monoclinic HfZrCl$_8$ (space group P2) by r2SCAN+D3(BJ) (remark: doubtful) => cell volume per atom 27.1 Å³/atom
LiBO2 (space group I-42d), (110) surface, 8.9 Å film by rSCAN => electron affinity (EA) 0.66 eV
orthorhombic RuPt (100) surface (space group Pmn2$_1$), t$_{film}$ = 5.4 Å by DFT-r2SCAN => surface energy σ 2.59 J m-2
orthorhombic HfZrO$_4$ (space group Pban), In substituting for Hf, 1 in every 4 substituted by DFT-HSE06 => calculated width of the largest electronic gap close to E$_F$ 5.201 eV, calculated energy gap between occupied and unoccupied states 0.000 eV, net spin magnetisation per cell 0.983 Bohr magnetons, maximum local spin moment 0.070 Bohr magnetons
L12 Pd$_3$Fe, Cr substituting for Fe, 1 in every 8 substituted by DFT-PBE => cell parameter a 3.891 angstrom, average distance from the impurity site to the 12 nearest atoms 2.766 angstrom, relative change in volume per atom 0.317 %
monoclinic HfZrS$_4$ (space group P2/m), 2D sheet, 1L nanosheet by r2SCAN+D3(BJ)-ATM => calculated VBM–CBM gap 1.54 eV
trigonal Ga$_2$TeSe (space group P3m1), 2D sheet, N = 4 layers by PBEsol+D3(BJ) => calculated VBM–CBM gap 0.44 eV [measured: GaTe0.5Se0.5 (alloy, monoclinic, C2/m): band gap = 1.8 eV (nanostructure, photoluminescence)]
GaN, neutral vacancy on the Ga sublattice, 36-atom supercell by HSE06@PBE => calculated width of the largest electronic gap close to E$_F$ 1.400 eV, calculated energy gap between occupied and unoccupied states 0.478 eV, net spin magnetisation per cell 2.995 Bohr magnetons, maximum local spin moment 0.233 Bohr magnetons [measured: undoped GaN (wurtzite, P63mc): band gap = 3.5 eV (300 K)]
cuprite-type Ag2O (space group Pn-3m), (111) surface, 10.7 Å film by vdW-DF-C09 (remark: doubtful: it includes the strain energy of another functional's geometry) => surface energy σ 0.79 J m-2
NbWS2Se2 (space group P-6m2), N substituting for Se, 25% N by PBE+D3(BJ) => DOS near E$_F$ (about ±0.4 eV) 0.255 states/eV per atom
tetragonal SnMgO$_2$ (100) surface (space group P4/nmm), t$_{film}$ = 6.2 Å by PBE+D3 => calculated smallest direct gap 1.851 eV
1T-SnSe$_2$ by GLLB-SC => calculated smallest direct gap 1.369 eV [measured: smallest direct gap = 1.97 eV (CdI2 type, single crystal, 77 K, allowed direct transitions, optical absorption edge)]